Within PBEsol, Eu2MgZnAl6 (C222, no. 21) (biaxially strained by +3% in the (100) plane) is found to have a V/N of 22 Å^3/atom.
Within r2SCAN, La2Zn6SiGe (Amm2, no. 38) is found to have a V/N of 19 Å^3/atom.
Ti2Ni2SiGe (P21/m) (at 4 GPa) was studied in PBEsol, where its V/N equals 13 Å^3/atom.
Within r2SCAN, Mg2HfZrRh2Ga2 (P-4m2) (P-4m2 order with 100% unlike pairs) is found to have a V/N of 17 Å^3/atom.
ZrHg2Sb (I-4m2, no. 119) (biaxially strained by -1.6% in the (001) plane) was studied in PBEsol, where its V/N equals 21 Å^3/atom.
Mn4N (Pm-3m, no. 221) (uniaxial strain ∥ [111]: +1.6%) was studied in LDA, where its V/N equals 10 Å^3/atom. As measured, unstrained Mn4N (Pm-3m) has a volume of 11.57 Å³/atom (diffraction).
Within PET-MAD-S 1.6+D3(BJ) (machine-learned potential), K3ScF6 (I4/m, no. 87) is found to have a V/N of 17 Å^3/atom.
Within PBE, ErZr4Fe5Sn5 (R3m, no. 160) is found to have a V/N of 21 Å^3/atom.